First-principles data

formula & symmetry & system & observed & functional & remark & formation energy [eV per atom] \\
\hline
cubic NiV$_2$ & Fm$\bar{3}$m & - & - & r2SCAN meta-GGA & doubtful: it includes the strain energy of another functional's geometry & 0.5 \\
rhombohedral BiSb$_3$Te$_6$ & R3m & - & - & PET-OMat-S+D3(BJ) (machine-learned potential) & - & -0.2 \\
orthorhombic Ag$_2$Cl$_3$Cs & Cmcm & - & - & DFT (PBEsol) & - & -1.0 \\
cubic AgLi$_7$O$_4$ & P$\bar{4}$3m & - & - & rSCAN & - & -1.6 \\
trigonal BeSe$_4$Zn$_3$ & P3m1 & - & - & PBEsol+D3(BJ) & - & -0.6 \\
tetragonal BrCLiSr$_2$ & P4/mmm & - & - & DFT (PBE) & - & -0.4 \\
beta-Ge$_3$N$_4$ & - & - & Ge3N4 (phase not stated): formation enthalpy = -61.9 kJ/mol (298 K) & DFT (PBE) & doubtful: it includes the strain energy of another functional's geometry & 0.0 \\
tetragonal HgO$_4$Pb$_2$Pd & P4/mmm & - & - & DFT-LDA & doubtful: it relaxed to a cell whose proportions differ from the given one's by over 8% & -0.9 \\
rhombohedral AlBiO$_6$Sc$_2$ & R3 & ordered, space group R3, 88% unlike pairs & - & MACE-MPA-0+D3(BJ) (machine-learned potential) & - & -3.0 \\
tetragonal HfO$_6$SnSr$_2$ & P4/mbm & - & - & DFT (PBE) & - & -2.8 \\
tetragonal Ba$_2$MnO$_6$Zr & P4/mmm & - & - & BLYP & not the ground state; doubtful: it includes the strain energy of another functional's geometry & -3.0 \\
rhombohedral CdCoSe$_2$ & R3m & - & - & DFT-LDA & - & 0.0 \\
marcasite-type FeSe$_2$ & - & - & formation enthalpy = -108.7 kJ/mol (powder, 298.15 K, assessed thermochemical data) & PBE+D3(BJ) & - & -0.4 \\
orthorhombic B$_2$DyEuOs & Pnma & - & - & PBE+U & - & -0.1 \\
orthorhombic InTl & Imma & - & - & DFT-LDA & - & 0.0 \\
orthorhombic FeSb$_2$ & Pnnm & optimized from an orthorhombic Pnn2 cell & formation enthalpy = -15.1 kJ/mol (298 K) & r2SCAN meta-GGA & doubtful: it includes the strain energy of another functional's geometry & 0.1 \\
GaHfAs2F & P-6m2 & - & - & r2SCAN+rVV10 & - & -1.0 \\
orthorhombic TaV & Cmmm & - & - & MACE-MPA-0 (machine-learned potential) & - & 0.1 \\
tetragonal BaP$_2$Pd$_2$ & P4/mmm & - & - & DFT (PBEsol) & - & -0.9 \\
hexagonal ordered W$_{0.5}$Mo$_{0.5}$Te$_2$ & P$\bar{6}$m2 & - & - & DFT-LDA & - & -0.2 \\
rhombohedral As$_2$B$_5$NP$_2$ & R3m & - & - & DFT (PBE) & - & -0.1 \\
hexagonal AuMgPt$_4$ & P$\bar{6}$ & - & - & LAK & doubtful: it includes the strain energy of another functional's geometry & -0.3 \\
Ge2Si3C5 & P3m1 & - & - & optB88-vdW & - & 0.0 \\
orthorhombic N$_2$O$_3$Zr$_3$ & Cmc2$_1$ & - & - & DFT (PBEsol) & - & -2.7 \\
Ca6GaN5 & P63/mcm & - & - & PBEsol+D3 & doubtful: it includes the strain energy of another functional's geometry & -1.2 \\
tetragonal CsNaSe & P4/nmm & - & - & WC & - & -0.9 \\
trigonal AlGa$_2$N$_3$ & P3m1 & - & - & RPBE & doubtful: it includes the strain energy of another functional's geometry & -0.6 \\
trigonal Al$_2$Na$_2$SSe$_3$ & P3m1 & - & - & PBE+D3(BJ) & - & -0.9 \\
hexagonal NbSSe & P$\bar{6}$m2 & ordered, space group P$\bar{6}$m2, 5% unlike pairs & - & PET-OMat-S (machine-learned potential) & doubtful: it includes the strain energy of another functional's geometry & -0.9 \\
hexagonal YZn$_5$ & P6/mmm & - & - & optB88-vdW & doubtful: it includes the strain energy of another functional's geometry & -0.3 \\
cubic HfMgO$_6$SrTi & F$\bar{4}$3m & - & - & DFT (PBEsol) & - & -2.9 \\
trigonal C$_3$HfWZr & P3m1 & - & - & revPBE & doubtful: it includes the strain energy of another functional's geometry & -0.6 \\